Computed values

Formula  Space group  Case  Theory  Remark  Result  measured
Si5C  P2/m  As substituting for Si (site 3 of 5), 1 in 20  r²SCAN  -  electronic density of states near the Fermi level (within about 0.4 eV) 0.104 states/eV per atom  -
LiTcF6  Fm-3m  point defect V_{Tc}[0], 32-atom cell, from the pure elements  SevenNet-l3i5 (machine-learned potential)  -  E_form 16.25 eV  -
CaZrO3  Cmcm  -  r²SCAN  -  enthalpy of formation -3.54 eV per atom  CaZrO3 (Pnma): formation enthalpy -1776 kJ/mol (powder, 298.15 K, hydrofluoric acid solution calorimetry)
Ba2PbRuO6  I4/m  point defect Pb_{Ba}[0], 30-atom cell  r2SCAN+rVV10  -  electronic density of states near the Fermi level (within about 0.4 eV) 0.143 states/eV per atom; degree of spin polarisation around E_F 12.54 %; total spin moment per cell 9.059 μB; max. atomic spin moment m_s 1.817 μB  -
WN2  Fd-3m  -  rVV10  -  calculated largest gap near E_F 0.837 eV; calculated energy of the lowest unoccupied state relative to the highest occupied state 0.837 eV  -
MnCo4Te6  R-3  -  r²SCAN  not the ground state; doubtful  bulk modulus B 75 GPa  -
YAgSn  P6_3mc  (10-10) surface plane, 16.2 Å film  PBEsol  -  work function Φ 4.59 eV  -
wurtzite SiC  -  point defect S_{C}, 1 in 18  PBEsol  -  power reflection coefficient at 589 nm 11.90 %; real part of the complex refractive index at 589 nm 2.044; extinction coefficient at 589 nm 0.121; extinction coefficient at 193 nm 2.600  -
TaMo3Se6Te2  Cm  -  r2SCAN+D3(BJ)  -  calculated band gap 0.00 eV  -
MgZnSi2O6  C2/c  -  N12  -  calculated band gap 4.48 eV  -
WPd2Ag  P4/mmm  point defect V_{Ag}[0], 32-atom cell  r2SCAN+SOC  -  electronic density of states near the Fermi level (within about 0.4 eV) 0.554 states/eV per atom  -
MgHf4InN2  P-6m2  (11-20) surface, 4.8 Å film  r²SCAN  -  electronic density of states near the Fermi level (within about 0.2 eV) 0.702 states/eV per atom  -
Ti2NbCo3  Imma  neutral Co-on-Ti antisite (12-fold site), 24-atom cell, from the pure elements  PBEsol  -  E_form 1.16 eV  -
GaAl2P3  C2221  (110) surface, 10.4 Å film  HISS  doubtful: it includes the strain energy of another functional's geometry  γ_surf 1.79 J/m^2  -
K2Fe2AlGaH12  C2  -  SevenNet-l3i5+D3(BJ) (machine-learned potential)  doubtful: it relaxed to a cell whose proportions differ from the given one's by over 8%  Debye temperature from elastic constants 385.2 K  -
6R-CaSi2  R-3m  (11-20) surface, 5.8 Å film  r²SCAN  -  γ_surf 0.87 J/m^2  -
SrLaGa2  P2_1/m  (010) surface plane, 6.5 Å film  r²SCAN  -  mean distance to the closest neighbouring atom 2.875 Å; vertical distance between the film's topmost and bottommost nuclei 4.702 Å; minimum interatomic distance 2.528 Å  -
Sr2V2O7  C2/m  (110) surface, 11.8 Å film  LDA+U  doubtful: it includes the strain energy of another functional's geometry  γ_surf 0.69 J/m^2  -
YCoGe2  Cmcm  (001) surface plane, 6.1 Å film  r²SCAN  -  electronic density of states near the Fermi level (within about 0.2 eV) 0.582 states/eV per atom  -
wurtzite-stannite Cu2ZnGeS4  Pmn2_1  -  r²SCAN  -  optical absorption threshold at 10 per micron 2.282 eV; power reflection coefficient at 589 nm 26.54 %; real part of the complex refractive index at 589 nm 3.079; extinction coefficient at 589 nm 0.357; real part of the complex refractive index at 193 nm 2.484; extinction coefficient at 193 nm 1.646  Cu2ZnGeS4 (I-4): refractive index 2.65 (at 886 nm, variable-angle spectroscopic ellipsometry)
LiScTe2  Pnnm  -  HISS+SOC  -  calculated band gap 1.14 eV  -
Sc6Ru5Ag  Immm  (001) surface, 6.7 Å film  vdW-DF2  -  calculated band gap 0.00 eV  -
K2W2O7  P2_1/c  (010) surface plane, 6.9 Å film  PBEsol  -  γ_surf 0.17 J/m^2  -
chalcopyrite AgInS2  -  vanadium on the indium site, 1 in 10  r²SCAN  -  total spin moment per cell 2 μB; max. atomic spin moment m_s 1.750 μB  -
BiSBr  P2_1/m  sheet, 2 layers  HISS  -  ionisation energy 7.33 eV  -
MnTe  I-4m2  Se substituting for Te, 1 in 16  TASK  -  total spin moment per cell 0.000 μB; max. atomic spin moment m_s 4.457 μB  -
ScNiAl  P-62m  -  MACE-MPA-0 (machine-learned potential)  -  enthalpy of formation -0.64 eV per atom  -
MgGeAsP  I2_12_12_1  -  r²SCAN  -  enthalpy of formation -0.38 eV per atom  -
CdTiTeO6  P312  (11-20) surface plane, 5.2 Å film  r²SCAN  -  ionisation energy 7.87 eV  -
CaCu2As2  P-3m1  -  r²SCAN  -  cell length a 4.042 Å; c lattice constant 6.753 Å  -
V4Co4SiGe3  P-43m  -  SCAN  doubtful: it includes the strain energy of another functional's geometry  mixing enthalpy with respect to F-43m VCoSi and F-43m VCoGe -0.168 meV/atom  -
MgZn3S2Se2  Pm  -  HSE06  -  m_e* 0.18 m₀  -